orthorhombic SrYCuS3 (strontium yttrium copper sulfide) in Cmcm, #63 by HSE06 => calculated least direct gap 2.52 eV, density 4.26 g/cm³, energy above competing phases -49 meV/atom
tetragonal NaMnZnAs2 (sodium manganese zinc arsenide) in I-4m2, #119 by r2SCAN => largest atomic moment 3.86 μB, magnetisation 0.44 T, size of the spin polarisation at Fermi level 100 %, lead of parallel spins over the best other order 32 meV per magnetic atom
trigonal MnNa4OF4 in P3m1, #156 by r²SCAN+U => net moment 0.00 μB/atom
monoclinic vanadium monoxide (VO) in C2/m, #12 by r²SCAN+U => volume 10.6 Å³/atom; vs lab value: VO (Fm-3m): volume 8.74 Å³/atom (diffraction)
trigonal HfVW intermetallic in P3m1, #156 by PBE => density 13.13 g/cm³, energy above competing phases 4 meV/atom, cohesive energy 6.81 eV/atom, states at Fermi level 1.20 per eV per atom
LiMnVO4 in Imma by r²SCAN+rVV10 => energy of formation -2.47 eV/atom
cubic Tl2PdF6 (thallium palladium fluoride) in Fm-3m, #225 by DD-r²SCANH with spin-orbit coupling => calculated band gap 4.67 eV
rhombohedral LaYN2 (lanthanum yttrium nitride) in R-3m, #166 by r2SCAN => electronic permittivity by r2SCAN 11.09
rhombohedral NiScO2 (nickel scandium oxide) in R-3m, #166 by r²SCAN+U => largest atomic moment 0.95 μB, magnetisation 0.00 T, lead of parallel spins over the best other order -9 meV per magnetic atom
hexagonal Ce3TiBi5 intermetallic in P6_3/mcm, #193 by r²SCAN+rVV10 => shear modulus 33 GPa, Young's modulus 84 GPa
cubic ZrVF6 (zirconium vanadium fluoride) in Fm-3m, #225, bands: r2scan by r2SCAN => width W of the frontier d bands 0.42 eV, strongest hopping in the frontier d bands 0.053 eV, spread of the frontier d orbitals' levels 0.00 eV
K5InSn3 in P21/m by HSE06 => calculated least direct gap 0.73 eV
LiFeO2 in P-4m2 by PBE => net moment 0.00 μB/atom
orthorhombic lithium molybdate (Li2MoO4) in Pmn2_1, #31, spin-unpolarized by r2SCAN => density 3.09 g/cm³, cohesive energy 5.16 eV/atom; vs lab value: Li2MoO4 (R-3): density 3.03 g/cm³ (single crystal)
TlBa2NbO6 in C2/m by HSE06 => energy of formation -2.41 eV/atom
monoclinic Ca2AgBi intermetallic in P2_1/m, #11 by r²SCAN+rVV10 => shear modulus 26 GPa, Young's modulus 66 GPa
hexagonal LaPtIn intermetallic in P-62m, #189 by r2SCAN => density 10.35 g/cm³, energy above competing phases -62 meV/atom, cohesive energy 5.11 eV/atom, states at Fermi level 0.79 per eV per atom
monoclinic Zr2FeP2 (zirconium iron phosphide) in P2_1/m, #11 by r²SCAN+rVV10 => density 6.08 g/cm³, cohesive energy 5.91 eV/atom, states at Fermi level 0.463 per eV per atom
Mn2CrOsO6 in R3 by r²SCAN+U => net moment 0.40 μB/atom
monoclinic MoAs4 (molybdenum arsenide) in C2/c, #15 by r2SCAN => density 6.64 g/cm³, energy above competing phases 66 meV/atom, cohesive energy 3.52 eV/atom, states at Fermi level 0.14 per eV per atom
trigonal LiMgAlF6 (lithium magnesium aluminum fluoride) in P312, #149 by HSE06 => net moment 0.00 μB/atom
cubic Os2ZrAl intermetallic in Fm-3m, #225 by PBE => volume 15.8 Å³/atom
rhombohedral MgReH9 (magnesium rhenium hydride) in R3, #146 by r2SCAN => volume 9.4 Å³/atom
trigonal Rh3ZnAl2 intermetallic in P-3m1, #164 by r2SCAN => bulk modulus 210 GPa
monoclinic Sr2ThHfO6 (strontium thorium hafnium oxide) in P2_1/c, #14 by r2SCAN => calculated band gap 5.21 eV
monoclinic NaCu4S4 (sodium copper sulfide) in C2/m, #12 by r2SCAN => energy above competing phases 49 meV/atom, states at Fermi level 0.88 per eV per atom
triclinic SiBO3Cl in P-1, #2 by vdW-DF-cx => exfoliation energy 12.7 meV/Å²
rhombohedral Sr2Pb3F10 (strontium lead fluoride) in R-3m, #166 by r²SCAN+rVV10 => density 6.57 g/cm³, energy above competing phases 8 meV/atom, cohesive energy 4.73 eV/atom
half-Heusler MgLiP by LAK => density 1.93 g/cm³, energy above competing phases -87 meV/atom
hexagonal Zr2IBr3 in P-6m2, #187 by r²SCAN+rVV10 => density 5.77 g/cm³, energy above competing phases 28 meV/atom, cohesive energy 4.35 eV/atom
rhombohedral KYTe2 (potassium yttrium telluride) in R-3m, #166 by HSEsol => calculated band gap 1.88 eV
monoclinic Li4CrMn2P3 (lithium chromium manganese phosphide) in P2_1/m, #11 by r2SCAN => volume 15.1 Å³/atom